formula  symmetry  case  method  remark  ionization potential [eV]  measured
NaBeAs  P63/mmc  (11-20) surface, 5.7 Å film  HSEsol  -  4.9  -
α-GeTe  -  (11$\bar{2}$0) facet, 12.5 Å film  PBE  -  4.6  -
monoclinic ordered GeS$_{0.5}$Se$_{0.5}$  P2$_{1}$/m, monoclinic  2D sheet, 1 layer  LAK  -  4.7  GeS0.5Se0.5 (alloy, Pnma): ionisation energy 5.6 eV (XPS)
rhombohedral BN  -  2D sheet, 5 layers  rev-vdW-DF2  doubtful  5.5  -
PbSb2O6-type SrSb$_{2}$O$_{6}$  -  (10$\bar{1}$1) facet, 14.0 Å film  LDA  -  7.1  -
rhombohedral ordered Ba$_{0.5}$Sr$_{0.5}$O  R$\bar{3}$m, rhombohedral  (11$\bar{2}$0) facet, 5.7 Å film  HSE06@PBE  -  3.8  -
orthorhombic ordered In$_{0.5}$Ga$_{0.5}$N  Pmc2$_{1}$, orthorhombic  (010) facet, 5.8 Å film  PBE0@PBE  -  6.4  -
monoclinic Bi$_{2}$InSbTe$_{6}$  Cm, monoclinic  2D sheet, 2 layers  PBE+D3(BJ)  doubtful  5.1  -
monoclinic GaAlO$_{3}$  -  (100) facet, 17.9 Å film  HSE06@PBE  -  8.4  -
CdCl$_{2}$  -  Se$_\text{Cl}$ center in a sheet, 1 in 24  r2SCAN  doubtful  7.6  -
demicheleite-(I) (BiSI)  Pnma  (010) surface, 6.2 Å film  PBE  -  5.2  BiSI (Pnma): ionisation energy 6.1 eV (approximate, BiOI contamination on sample surface)
zinc-blende MgSe  F-43m  (110) surface, 12.6 Å film  HSE06@PBE  -  6.9  -
SiO2  Cc  (010) surface, 4.3 Å film  HSE06@PBE  -  9.7  SiO2 (amorphous): ionisation energy 9.4 eV
Cd₃SSeTe(112̄0)  No. 156  6.5 Å film  revPBE  -  5.4  -
Ga4AlP4As  R3m  (11-20) surface, 5.8 Å film  PBEsol  -  5.4  -
wurtzite MgO  P6$_{3}$mc, hexagonal  (10$\bar{1}$0) facet, 5.7 Å film  PBEsol  -  5.6  MgO (Fm-3m): ionisation energy 6.7 eV (MIES)